Simulation summary

B3N2As [I-4m2] (+1.6% biaxial strain in the (001) plane, other dimensions held) was studied in hybrid DFT (HSE06), where its computed band gap E_g equals 1.79 eV.
Within DFT (LDA), TiAl₂B₆ [#166] is found to have an average volume per atom of 8.2 Å3/atom.
Within DFT-PBEsol, rutile SnO2 [P42/mnm] (at 8 GPa) is found to have a volumetric strain of -3.804 %.
Within PET-OMat-S (machine-learned potential), ordered Hf₀.₂₅Zr₀.₅Ti₀.₂₅N [#123] is found to have an incompressibility of 245 GPa.
Within DFT-PBEsol, VW₂MoC₄ [#25] is found to have an incompressibility of 367 GPa.
theta-TaN [P-6m2] (+3% uniaxial strain along [0001]) was studied in r²SCAN+SOC, where its DOS within ~0.2 eV of E_F equals 0.018 states/eV per atom, its E(ε) − E(0) equals 23.36 meV per atom and its applied uniaxial stress (σ > 0 for tension) equals 22.81 GPa.
rock-salt NaCl [Fm-3m] was studied in PBE+D3(BJ), where its effective mass of electrons equals 0.40 m_e.
Within DFT-PBEsol, CsCl-type LuMg (remark: without LO-TO splitting) is found to have a highest optical phonon frequency at Γ of 226 cm⁻¹.
Within GW (G₀W₀@LDA), InAlP2 [P-4m2] (-3.6% uniaxial strain along [100], other dimensions held) is found to have a computed band gap E_g of 2.01 eV. In the lab, In0.5Al0.5P (zincblende random alloy, F-43m) shows a smallest direct gap of 2.6 eV (film, low-temperature optical absorption).
TiSiCN [P4/mmm] was studied in DFT (LDA) (remark: without LO-TO splitting), where its highest optical phonon frequency at Γ equals 655 cm⁻¹.
Within DFT-PBEsol, A15 V₃Co (in the V₃Ir lattice) is found to have a DOS within ~0.2 eV of E_F of 0.844 states/eV per atom and a maximum local spin moment of 0.000 μB.
Within DFT (LDA), lithium hydride [#225] (under 5 GPa) (remark: without LO-TO splitting) is found to have a highest optical phonon frequency at Γ of 751 cm⁻¹. In the lab, LiH (Fm-3m) at ambient pressure shows a highest zone-centre phonon of 590.4 cm⁻¹ (zone-centre TO phonon).